{"compound": "NiO2", "system": "sheet, -1.5% biaxial strain in its plane", "method": "PBEsol", "energy relative to the unstrained cell [meV/atom]": 6.240, "mean in-plane stress, positive in tension [N/m]": -2.956}
{"compound": "Ta3Mo3N4", "space_group": "P4mm", "method": "PBE", "lattice constant a [Å]": 3.045, "lattice constant c [Å]": 12.66, "density [g/cm³]": 12.54, "mean distance to the nearest neighbour [Å]": 2.179, "shortest distance from Ta to its first shell of neighbours [Å]": 2.179, "longest distance from Ta to its first shell of neighbours [Å]": 2.284}
{"compound": "Ga2InN3", "space_group": "Imm2, #44", "method": "MACE-MPA-0+D3(BJ) (machine-learned potential)", "formation energy [eV per atom]": -0.41}
{"compound": "ZrSiC2", "space_group": "P63mc", "method": "LDA", "remark": "without LO-TO splitting", "highest zone-center phonon frequency [cm⁻¹]": 835}
{"compound": "zinc-blende AlP", "space_group": "F-43m", "system": "+1.5% uniaxial strain along [001]", "method": "BLYP+D3(BJ)", "calculated band gap [eV]": 1.76, "experiment": "unstrained AlP (F-43m): band gap 2.45 eV (300 K, indirect absorption edge)"}
{"compound": "PdPt6Li", "space_group": "P4/mmm, #123", "system": "-3% [001] uniaxial strain", "method": "PW91", "density of states within about 0.2 eV of the Fermi level [states/eV per atom]": 1.042}
{"compound": "Ga3SbAs2", "space_group": "P3m1, #156", "method": "PBEsol", "bulk modulus [GPa]": 62}
{"compound": "ZrGe3O8", "space_group": "P2/c, #13", "system": "ordered P2/c structure with 50% unlike-atom pairs", "method": "rigid-ion Morse (force field)", "volume [Å³ per atom]": 11.2}
{"compound": "cristobalite-type BAsO4", "space_group": "I-4", "system": "+1.5% biaxial strain in the (001) plane", "method": "PBEsol", "energy relative to the unstrained cell [meV/atom]": 0.892, "mean in-plane stress, positive in tension [GPa]": 0.974}
{"compound": "ReWS4", "system": "two-dimensional structure, uniaxial strain εyy = +2%, y in-plane and ⊥ shortest lattice vector", "method": "r²SCAN", "density of states within about 0.2 eV of the Fermi level [states/eV per atom]": 0.422}
{"compound": "β-zinc diphosphide", "method": "PBE", "calculated smallest direct gap [eV]": 0.746, "experiment": "band gap 1.6 eV (beta, monoclinic, exciton optical spectroscopy)"}
{"compound": "LaSO", "space_group": "Cmce, #64", "system": "-0.75% [100] uniaxial strain", "method": "MACE-MPA-0 (machine-learned potential)", "energy relative to the unstrained cell [meV/atom]": 0.293, "uniaxial stress, positive in tension [GPa]": -0.644}
{"compound": "GaAuCa2O4", "space_group": "P4/mmm, #123", "method": "RPBE", "calculated band gap [eV]": 0.00}
{"compound": "SnS2", "space_group": "Fd-3m", "system": "+2% uniaxial strain along [110], other dimensions held", "method": "r²SCAN", "energy relative to the unstrained cell [meV/atom]": 2.541, "uniaxial stress, positive in tension [GPa]": 1.682}
{"compound": "PbRb2O3", "space_group": "Cmcm, #63", "method": "SevenNet-0 (machine-learned potential)", "lowest optical phonon at the zone centre (negative if imaginary) [cm⁻¹]": -66.82}
{"compound": "KYS2", "space_group": "R-3m", "method": "HSEsol", "calculated smallest direct gap [eV]": 4.044}